Calculated properties

[r2SCAN with HSE06 band edges] wolframite-type scandium tantalate, Ta-on-Sc antisite: zero phonon line (hole capture at charge +1) = 4.55 eV, relaxation energy (hole capture at charge +1) = 0.71 eV, mean phonon energy (hole capture at charge +1) = 89 meV, lower bound on the Huang Rhys factor (hole capture at charge +1) = 8.0, classical barrier to nonradiative capture (hole capture at charge +1) = 5.17 eV, emission peak if radiative (hole capture at charge +1) = 3.84 eV
[r2SCAN+rVV10] Mg0.371Hg0.629Te (F-43m), disordered solid solution: formation energy = -0.47 eV per atom
[r²SCAN] Nb3AlC2 (P63/mmc): volume = 13.4 Å³ per atom
[r2SCAN+rVV10] C8H4O4Sn (C2), (20-1) surface, ending in H (out of HC) over HO (out of HCO), C, C (out of HCO), C (out of HC) and C: surface energy = 0.28 J/m²
[r2SCAN+rVV10 with HSE06 band edges] Cd2Ge2As3P (C2), missing As atom, Wyckoff 4c, x = 0.25, y = 0.26, z = 0.72, in the chemical potential limit that most favors the defect (remark: further charges may be stable): formation energy with Fermi level in mid gap = 1.57 eV
[r²SCAN] rhombohedral chromium sesquisulfide (R-3): magnetic moment = 0.00 μB per atom
[r2SCAN+rVV10] HoRbSe2 (R-3m), (10-14) facet, Se-terminated, with RbHo beneath, from the bulk band edges (remark: 4f levels left out): electron affinity = 2.51 eV
[r²SCAN] Lu1.792Y0.208O3 (Ia-3), disordered solid solution: volume = 14.0 Å³ per atom
[r2SCAN+rVV10] silicon diarsenide (C2/m): formation energy = -0.02 eV per atom; vs lab value: SiAs2 (Pbam): formation enthalpy = -11.1 kJ/mol (298 K, direct synthesis drop calorimetry)
[r2SCAN with HSE06 band edges] 15R-SiC (R3m), Ni on Si's site, site 3a at 0 0 0: unpaired electrons (charge +2) = 0.00, unpaired electrons (charge +1) = 1, unpaired electrons (charge 0) = 2, unpaired electrons (charge -1) = 3, unpaired electrons (charge -2) = 2
[r2SCAN+rVV10 with HSE06 band edges] 1T-HfS2 (P-3m1), Sc on Hf's site, in the growth that favours it most: formation energy with Fermi level at valence band top (charge +1) = 1.83 eV, formation energy with Fermi level at valence band top (charge 0) = 1.18 eV, formation energy with Fermi level at valence band top (charge -1) = 1.21 eV
[HSE] Ba2Bi2O5 (P21/c), Bi vacancy: transition level above valence band (+3/+2) = 0.33 eV, transition level below conduction band (+3/+2) = 2.67 eV, transition level above valence band (+2/+1) = 0.49 eV, transition level below conduction band (+2/+1) = 2.51 eV, transition level above valence band (+1/0) = 0.66 eV, transition level below conduction band (+1/0) = 2.35 eV